DFT results

- rhombohedral chromium(III) selenide, +2.4% biaxial strain in the (0001) plane, other dimensions held: GGA-PBE largest spin moment on one atom 2.913 μB, energy relative to the unstrained cell 9.013 meV/atom, mean in-plane stress, positive in tension 3.153 GPa; vs experiment: unstrained Cr2Se3 (R-3): ordered moment = 2.6 μB (for Cr, 6.5 K, quoted from the magnetic structure study of Adachi et al.)
- pyrargyrite (silver thioantimonite), -2.4% biaxial strain in the (0001) plane: DFT-LDA strain normal to the (0001) plane 4.235 %
- GeSi₅C₆ in P3m1: GGA-PBE calculated smallest direct gap 3.087 eV
- Li₂TaNbO₆ in R3, +2% biaxial strain in the (0001) plane: GGA-PBE lattice constant a 5.293 Å, lattice constant c 13.81 Å, density 5.705 g/cm³, mean distance to the nearest neighbour 1.958 Å, shortest distance from Nb to its first shell of neighbours 1.905 Å, longest distance from Nb to its first shell of neighbours 2.130 Å